First-principles data

1. Ag5PS4Cl2 (Amm2), +1% uniaxial strain along [001]: DFT-PBEsol average volume per atom 20.6 Å³/atom; vs measured: unstrained Ag5PS4Cl2 (Amm2): volume = 21.53 Å³/atom (diffraction)
2. orthorhombic NbPb$_{2}$ScO$_{6}$ (Amm2), -0.5% biaxial strain in the (001) plane: PET-OMAD-S (machine-learned potential) average volume per atom 13.6 Å³/atom
3. monoclinic Al$_{2}$GaAs$_{3}$ (Cm), Cm order with 39% unlike pairs: HSE06@PBE calculated electronic band gap 2.05 eV
4. CsCl-type RuTi: PW91 density of states within about 0.2 eV of the Fermi energy 0.265 states/eV per atom, average band velocity magnitude at E$_{F}$ 7.008 10⁵ m/s, Hill shear modulus 106.5 GPa, VRH-averaged elastic modulus E 274.2 GPa, c$_{11}$ 413.7 GPa, c$_{12}$ 115.2 GPa
5. hexagonal GaNaSe$_{2}$ (P-6m2), on the lattice of InGaSe2: PBE+D3(BJ) calculated electronic band gap 0.00 eV
6. tetragonal PdRu (P4/mmm): LDA (VWN) density of states within about 0.4 eV of the Fermi energy 1.477 states/eV per atom
7. trigonal InSc$_{2}$Y$_{3}$N$_{6}$ (P3m1): DFT-PBE a-axis lattice constant 3.371 Å, unit-cell edge length c 16.32 Å, density 5.743 g/cm^3, mean nearest-neighbour (NN) spacing 2.356 Å
8. CaPb3 (Pm-3m): MACE-MPA-0 (machine-learned potential) average volume per atom 30.3 Å³/atom; vs measured: volume = 29.25 Å³/atom (diffraction)
9. SnTiSe$_{4}$, two-dimensional crystal, +1.2% biaxial strain in its plane: DFT (LDA) (remark: doubtful) density of states within about 0.2 eV of the Fermi energy 0.213 states/eV per atom
10. rhombohedral NaTlCl$_{2}$ (R-3m): PET-OMAD-S (machine-learned potential) (remark: without LO-TO splitting) maximum zone-center phonon frequency (no LO-TO splitting) 166 cm⁻¹
11. cubic perovskite cesium cadmium fluoride (Pm-3m): GW (G0W0@PBE) calculated electronic band gap 6.04 eV
12. orthorhombic Ta$_{3}$NbSi$_{4}$ (Pmmm), at 10 GPa: revTPSS calculated electronic band gap 0.00 eV
13. hexagonal NbP (P-6m2): PW91 density of states within about 0.2 eV of the Fermi energy 0.292 states/eV per atom, average band velocity magnitude at E$_{F}$ 2.988 10⁵ m/s
14. rhombohedral CoLiOSe (R3m): DFT-PBEsol electron effective mass 1.90 m₀
15. orthorhombic SnNiCuPd (Pmn2$_{1}$): DFT-PBE average volume per atom 14.7 Å³/atom
16. tetragonal ZrAl$_{2}$BaO$_{6}$ (P4/mmm): MACE-MPA-0+D3(BJ) (machine-learned potential) c$_{44}$ 131.3 GPa